We ran GGA-PBEsol on intermetallic CoZn8 (space group P-62m) and found that its volume is 13.6 Å³ per atom. When the yttrium gold silicide Y2AuSi2 (space group P4/mbm) is calculated with PET-OMAD-S (machine-learned potential), the volume is 19.6 Å³ per atom. We ran GGA-PBEsol on Si4CSn2Ge (space group Cm) and found that its volume is 20.5 Å³ per atom. When intermetallic Mn2CoZn (space group F-43m) is calculated with GGA-PBEsol (remark: doubtful), the volume is 11.5 Å³ per atom. When Si6CSn3Ge2 (space group C2) is calculated with GGA-PBEsol, the volume is 21.4 Å³ per atom. When the rubidium lithium aluminum fluoride Rb2LiAlF6 (space group P-3m1) is calculated with GGA-PBEsol, the volume is 14.7 Å³ per atom. Measurements on CdS (F-43m) find a volume of 24.81 Å³/atom (diffraction). We ran PBEsol0 on zincblende cadmium sulfide and found that its volume is 24.6 Å³ per atom. We ran r²SCAN on Cs3KS2 (space group P-4m2) and found that its volume is 42.9 Å³ per atom. When Al3GaPAs2Sb (space group P1) is calculated with GGA-PBEsol, the volume is 23.6 Å³ per atom. We ran r²SCAN+rVV10 on La4Fe2AlGaC2 (space group I4/mmm) and found that its volume is 21.7 Å³ per atom. When ordered LaAs0.5Sb0.5 (space group P4/mmm) is calculated with r²SCAN, the volume is 32.6 Å³ per atom. Measurements on NaO (P-62m) find a volume of 12.48 Å³/atom (diffraction). We ran HSE on sodium peroxide (space group Cmce) and found that its volume is 12.9 Å³ per atom. We ran EAM (force field) on intermetallic Ti2Co3Al2 (space group R3m) (remark: doubtful: it relaxed to a cell whose proportions differ from the given one's by over 8%) and found that its volume is 14.5 Å³ per atom. When the hafnium zirconium gold nitride Hf2ZrAuN (space group P4/mmm) is calculated with MS-PBEl, the volume is 17.0 Å³ per atom. We ran GGA-PBEsol on dimolybdenum phosphide (space group I4/mcm) and found that its volume is 13.8 Å³ per atom. When the strontium copper cobalt fluoride SrCuCo2F8 (space group Cmmm) is calculated with GGA-PBEsol, the volume is 13.3 Å³ per atom. We ran GGA-PBEsol on intermetallic MgFe4Sn6 (space group I-42m) and found that its volume is 18.4 Å³ per atom. We ran GGA-PBEsol on Cd3AlGa2As3Se3 (space group Cm) and found that its volume is 25.2 Å³ per atom. When intermetallic VNi4Al (space group C2/m) is calculated with r²SCAN, the volume is 11.2 Å³ per atom. We ran HSE on the tantalum chromium molybdenum carbide TaCrMo4C4 (space group P2/m) (remark: doubtful) and found that its volume is 11.4 Å³ per atom. When the hafnium iron germanide HfFe2Ge (space group Fm-3m) is calculated with r²SCAN, the volume is 13.1 Å³ per atom. We ran GGA-PBEsol on Ba8N4BrClI2 (space group P2/m) (remark: doubtful: it relaxed to a cell whose proportions differ from the given one's by over 8%) and found that its volume is 29.0 Å³ per atom. When Nb3Si2 (space group P4/mbm) is calculated with PET-OMAD-S (machine-learned potential), the volume is 15.6 Å³ per atom. When intermetallic Ag4Zn5Al (space group P4/mmm) is calculated with GGA-PBEsol, the volume is 15.3 Å³ per atom.